{"compound": "Al1 N2 Y1", "space_group": "R-3m", "method": "PBEsol", "volume [Å^3/atom]": 11.3}
{"compound": "Cu3 Ni3 Sn2", "space_group": "Amm2", "method": "rSCAN", "N(E) within ~0.2 eV of EF [states/eV per atom]": 0.516}
{"compound": "Hf2 O9 Sr3 Ti1", "space_group": "P4/mmm", "method": "MACE-MPA-0 (machine-learned potential)", "formation energy from the elements [eV/atom]": -3.43}
{"compound": "SnBiSbS4", "space_group": "R3m", "method": "rVV10", "formation energy from the elements [eV/atom]": -0.47}
{"compound": "Co1 Cu2 Mg1 O4", "space_group": "Pm", "method": "SevenNet-l3i5 (machine-learned potential)", "volume [Å^3/atom]": 12.0}
{"compound": "magnesium fluoride", "space_group": "P42/mnm", "system": "in the unit cell of MnF2", "method": "PBEsol", "elastic stiffness constant C33 [GPa]": 110.1, "elastic stiffness constant C44 [GPa]": 36.71, "νH": 0.171, "longitudinal wave velocity of the polycrystalline aggregate [km s⁻¹]": 5.773, "shear sound speed (polycrystalline) [km s⁻¹]": 3.637, "elastic-constant Debye temperature TD [K]": 506.2, "measured": "unstrained MgF2 (rutile, P42/mnm): Poisson's ratio = 0.272 (single crystal, 293 K, Hill average from single-crystal constants, ultrasonic pulse), longitudinal speed of sound = 7.4 km/s (polycrystal), transverse speed of sound = 4.14 km/s (polycrystal); unstrained MgF2 (tetragonal, P42/mnm): Debye temperature = 535 K (single crystal)"}
{"compound": "CuInI4", "space_group": "P2/m", "method": "LDA", "volume [Å^3/atom]": 31.4}
{"compound": "NbPt2Se6", "space_group": "P-3m1", "method": "GFN1-xTB (tight binding)", "volume [Å^3/atom]": 18.3}
{"compound": "Pt3Ge2", "space_group": "Cmcm", "system": "-2.4% uniaxial strain along [010]", "method": "PBEsol", "lattice parameter along the a axis [angstrom]": 3.504, "lattice parameter b [angstrom]": 11.88, "c lattice constant [angstrom]": 7.649, "crystallographic density Dx [g/cm^3]": 15.24, "mean nearest-neighbor separation [angstrom]": 2.545, "minimum first-shell coordination distance d_min of Pt [angstrom]": 2.508}
{"compound": "zinc-blende gallium(III) arsenide", "method": "PBEsol", "bulk modulus K [GPa]": 69, "measured": "bulk modulus = 75 GPa (cubic)"}
{"compound": "SnSSe", "system": "sheet", "method": "rev-vdW-DF2", "remark": "doubtful", "ionization energy [eV]": 6.79}
{"compound": "bcc tantalum metal", "method": "spline MEAM (force field)", "volume [Å^3/atom]": 18.4, "measured": "volume = 18.01 Å³/atom (diffraction)"}
{"compound": "2H-niobium diselenide", "space_group": "P63/mmc", "system": "(0001) in-plane biaxial strain of -0.5%", "method": "r²SCAN+D3(BJ)", "lattice parameter along the a axis [angstrom]": 3.443, "c lattice constant [angstrom]": 12.59, "crystallographic density Dx [g/cm^3]": 6.446, "mean nearest-neighbor separation [angstrom]": 2.592, "minimum first-shell coordination distance d_min of Se [angstrom]": 2.592, "maximum distance from Se to its first-shell neighbors [angstrom]": 2.592, "measured": "unstrained NbSe2 (2H, P63/mmc): a = 3.449 Å; unstrained NbSe2 (P63/mmc): density = 6.28 g/cm³"}
{"compound": "Ge3Sc2Se3Te3", "space_group": "C2/m", "method": "SevenNet-0 (machine-learned potential)", "formation energy from the elements [eV/atom]": -0.66}
{"compound": "rhombohedral bismuth triselenide", "method": "MACE-MPA-0+D3(BJ) (machine-learned potential)", "volume [Å^3/atom]": 28.3, "measured": "volume = 28.38 Å³/atom (diffraction)"}
{"compound": "Co1 Pd2 Pt1", "space_group": "P2/m", "system": "in the unit cell of CoPd2Ni", "method": "r2SCAN", "magnetization M [μ_B/atom]": 0.74}